Simulation summary

When a random mixed crystal of (V<sub>x</sub>Nb<sub>1−x</sub>)<sub>2</sub>B<sub>3</sub> (x = 0.75) [Cmcm] is calculated with r²SCAN, the atomic volume is 9 Å³/atom. When NiCrCaAs<sub>2</sub> [I-4m2] is calculated with r²SCAN, the atomic volume is 18 Å³/atom. When a random mixed crystal of Ba(Ru<sub>x</sub>Cr<sub>1−x</sub>)<sub>2</sub>As<sub>2</sub> (x = 0.25) [I4/mmm] is calculated with r²SCAN, the atomic volume is 22 Å³/atom. In experiments on NiCaP2O7 (P-1), the volume is 11.32 Å³/atom (diffraction). When NiCaP2O7 [P-1] is calculated with r2SCAN+U, the atomic volume is 11 Å³/atom. When a random mixed crystal of BaCr<sub>x</sub>Co<sub>1−x</sub>P<sub>2</sub>O<sub>7</sub> (x = 0.5) [P-1] is calculated with r2SCAN+U, the atomic volume is 13 Å³/atom. We ran r²SCAN on a random alloy of B0.969Fe0.031As [F-43m] and found that its atomic volume is 14 Å³/atom. When a random mixed crystal of BeS<sub>1−x</sub>Se<sub>x</sub> (x = 0.631) [F-43m] is calculated with r²SCAN, the atomic volume is 16 Å³/atom. We ran r2SCAN+U on BaMo<sub>2</sub>O<sub>14</sub>P<sub>3</sub> [Cc] and found that its atomic volume is 14 Å³/atom.